DFT results

r2SCAN+rVV10 run on Cu3PS4 (space group Pmn21) finished: volume = 16.9 Å³ per atom; vs lab value: volume = 17.52 Å³/atom (diffraction)
r²SCAN run on tetragonal Ca8As2S5 (space group I4/mmm, tetragonal) finished: volume = 26.1 Å³ per atom
r²SCAN run on orthorhombic Tl2WO6 (space group Aea2, orthorhombic) finished: volume = 13.4 Å³ per atom
SCAN run on Na8OS3 (space group I4/mmm) finished: volume = 20.2 Å³ per atom
r2SCAN+U run on tetragonal vanadium(II) fluoride (space group I4/m, tetragonal) finished: volume = 15.3 Å³ per atom; vs lab value: VF2 (P42/mnm): volume = 12.44 Å³/atom (diffraction)
r2SCAN+rVV10 run on orthorhombic SrGeOSe2 (space group P212121, orthorhombic) finished: volume = 24.1 Å³ per atom
r²SCAN run on Sc6Ni12IrPt3Si7 (space group R3m) finished: volume = 13.5 Å³ per atom
r2SCAN+rVV10 run on orthorhombic Cu3BS3 (space group Pnma, orthorhombic) finished: volume = 15.5 Å³ per atom
r²SCAN run on cubic lithium chromate (space group Fd-3m, cubic) finished: volume = 9.7 Å³ per atom; vs lab value: Li2CrO4 (R-3): volume = 12.68 Å³/atom (diffraction)
r²SCAN run on rhombohedral YAl3C3 (space group R-3m, rhombohedral) finished: volume = 12.6 Å³ per atom
r²SCAN run on tetragonal Lu5Ir4Ge10 (space group P4/mbm, tetragonal) finished: volume = 18.5 Å³ per atom
r²SCAN run on trigonal BeAl2C2 (space group P-3m1, trigonal) finished: volume = 10.1 Å³ per atom
r2SCANh run on CdIn2S4 (space group Imma) finished: volume = 23.1 Å³ per atom; vs lab value: CdIn2S4 (Fd-3m): volume = 22.48 Å³/atom (diffraction)
r2SCAN+D4 run on hexagonal zirconium dichloride (space group P63/mmc, hexagonal) finished: volume = 21.9 Å³ per atom; vs lab value: ZrCl2 (R3m): volume = 21.33 Å³/atom (diffraction)
r2SCAN+rVV10 run on monoclinic plutonyl sulfate (space group P21/c, monoclinic) finished: volume = 14.9 Å³ per atom
r2SCAN+rVV10 run on orthorhombic TiTa2Si6 (space group C222, orthorhombic) finished: volume = 14.2 Å³ per atom
HSE06+D3 run on orthorhombic BaAgCuTe2 (space group Pnma, orthorhombic) finished: volume = 26.4 Å³ per atom
r²SCAN run on Ca9Mo2O9 (space group I4/mmm) finished: volume = 14.1 Å³ per atom
r2SCAN+rVV10 run on Y2NiSiCl2 (space group P3m1) finished: volume = 22.3 Å³ per atom
DFT-LDA run on Rh4Be3 (space group I4/mmm) finished: volume = 10.6 Å³ per atom
r²SCAN run on La2ScZrN4 (space group Imma) finished: volume = 14.7 Å³ per atom
r²SCAN run on tetragonal Fe15Co12Cu2Ga3 (space group P4/mmm, tetragonal) finished: volume = 11.6 Å³ per atom
r²SCAN run on rhombohedral Ca3Pt2 (space group R-3, rhombohedral) finished: volume = 25.0 Å³ per atom
r²SCAN run on double perovskite Sr2InSbO6 finished: volume = 13.4 Å³ per atom